Crystal	Space group	Case	measured	Method	Remark	Result
Bi₄MnFe₃O₁₂	Cc	-	-	DFT (r2SCAN)	-	site magnetic moment (max.) 3.76 Bohr magnetons; magnetisation μ0M 0.00 T; energy advantage of parallel spin alignment over the best alternative arrangement -199 meV per magnetic atom
AuSn5Ge	P3m1	-	-	DFT (r2SCAN)	-	density 6.89 g/cm^3; energy relative to competing phases 38 meV/atom; cohesive energy 3.37 eV/atom; density of states at the Fermi level 0.19 per eV per atom
LiMg₃Co₄Mn₈S₁₆	P4̄m2	(201) slab	-	DFT (r2SCAN)	-	surface energy γ 0.77 J m-2
Rb₃AsTeS₃	Pnma	(011) slab	-	DFT (r2SCAN)	-	ionization energy 4.64 eV
Ni2BO4	Pnma	double counting: following, bands: pbesol, kelvin: 600	-	PBEsol+DMFT at 600 K	-	share of the density of states projected onto magnetic ions at the poorer edge of that gap 45 %
ZnBeSe₂	P4̄m2	-	-	r²SCAN+rVV10	-	heat of formation -0.86 eV/atom
Mn₅C₂	C2/c	-	-	DFT (r2SCAN)	-	modulus of rigidity 80 GPa; Young's modulus 201 GPa
Co₂SbO₆	P3̄1m	-	-	DFT (r2SCAN)	-	site magnetic moment (max.) 0.30 Bohr magnetons; magnetisation μ0M 0.14 T; absolute spin polarisation at the Fermi level 100 %; energy advantage of parallel spin alignment over the best alternative arrangement 10 meV per magnetic atom
Be₃Al₂C₃	C2/c	non-spin-polarized	-	r²SCAN+rVV10	-	mean atomic volume 8.9 Å³/atom
ZnWN₂	R3m	(011̄2) slab	-	DFT (r2SCAN)	may be polar	surface energy γ 2.09 J m-2
MoSiC2	P63mc	-	-	DFT (r2SCAN)	-	magnetic moment 0.00 μB/atom
ZrTi₃Mn₄Fe₄	P4̄m2	-	-	DFT (r2SCAN)	-	modulus of rigidity 79 GPa; Young's modulus 194 GPa
scandium(III) sulfide	C2/m	-	-	AFQMC on cohesion (against r²SCAN+rVV10)	-	cohesive energy correction ΔE_coh from AFQMC -0.18 eV/atom
Ge₃Se₄	Pm	-	-	r²SCAN+rVV10	-	magnetic moment 0.00 μB/atom
FeInO₃	Pnma	-	-	DFT (r2SCAN)	-	density 6.73 g/cm^3; energy relative to competing phases 74 meV/atom; cohesive energy 4.81 eV/atom
L10 VPt	-	-	-	DFT (r2SCAN)	-	site magnetic moment (max.) 1.10 Bohr magnetons; magnetisation μ0M 0.00 T; absolute spin polarisation at the Fermi level 0.00 %; energy advantage of parallel spin alignment over the best alternative arrangement -43.4 meV per magnetic atom
Y₂IrO₅	R3̄m	-	-	DFT (r2SCAN)	-	density 7.68 g/cm^3; energy relative to competing phases 332 meV/atom; cohesive energy 6.16 eV/atom; density of states at the Fermi level 0.11 per eV per atom
Cs₂KScF₆	Fm3̄m	-	-	a learned potential, quasi-harmonic to first order, on a structure that the potential relaxed and DFT didn't	-	direction-averaged linear CTE at 300 K (MLIP) 26.9 ×10⁻⁶ K⁻¹; Grüneisen parameter γ at 300 K (MLIP) 1.61; (∂P/∂T)_V at 300 K from a machine-learned interatomic potential 3.13 MPa/K; a-axis CTE at 300 K (MLIP) 26.9 ×10⁻⁶ K⁻¹; b-axis CTE at 300 K (ML potential) 26.9 ×10⁻⁶ K⁻¹; thermal expansion coefficient along the c axis at 300 K from a machine-learned potential 26.9 ×10⁻⁶ K⁻¹
FeRhSi	Pnma	-	-	DFT (r2SCAN)	the magnetic order is undecided	site magnetic moment (max.) 2.98 Bohr magnetons; magnetisation μ0M 0.00 T; absolute spin polarisation at the Fermi level 0.00 %; energy advantage of parallel spin alignment over the best alternative arrangement -1 meV per magnetic atom
RbLiCl₂	Cmcm	-	-	PBE0	-	mean atomic volume 27.2 Å³/atom
W₃Sn₂	Cmcm	non-spin-polarized	-	DFT (r2SCAN)	-	density 12.73 g/cm^3; cohesive energy 5.98 eV/atom; density of states at the Fermi level 0.424 per eV per atom
Cu₃NiO₅	P1̄	-	-	r²SCAN+U	-	calculated minimum direct energy gap 0.36 eV
Sb2O5	C2/c	-	volume = 11.37 Å³/atom (diffraction)	DFT (r2SCAN)	-	mean atomic volume 11.5 Å³/atom
LaTa2NbN6	P-1	-	-	DFT (r2SCAN)	-	density 7.98 g/cm^3; energy relative to competing phases -44 meV/atom; cohesive energy 6.89 eV/atom
Tb9Er9CrFe2Te6	P-62m	-	-	DFT (r2SCAN)	4f moments left out	site magnetic moment (max.) 3.45 Bohr magnetons; magnetisation μ0M 0.06 T; absolute spin polarisation at the Fermi level 22 %; energy advantage of parallel spin alignment over the best alternative arrangement 50 meV per magnetic atom
Ti₂(CN₂)₃	R3̄c	-	-	DFT (r2SCAN)	-	heat of formation -0.52 eV/atom
La4Tc3O10(OH)4	C2	-	-	r²SCAN+rVV10	-	net moment per magnetic atom from an unconstrained noncollinear calculation 0.00 Bohr magnetons
Sr₃YScAs₄	P4/nmm	-	-	DFT (r2SCAN)	-	mean atomic volume 28.0 Å³/atom
Ba4Lu2O4(O2)3	P-1	-	-	hybrid DFT (HSE06)	-	magnetic moment 0.00 μB/atom
LaNi₂Au₃Sb₄	R3̄m	-	-	r²SCAN+rVV10	-	heat of formation -0.32 eV/atom
Ca4O3	Pmmm	-	-	DFT (r2SCAN)	-	magnetic moment 0.00 μB/atom
TiRuS3	P-31c	-	-	r²SCAN+rVV10	-	density 4.95 g/cm^3; energy relative to competing phases 28 meV/atom; cohesive energy 5.31 eV/atom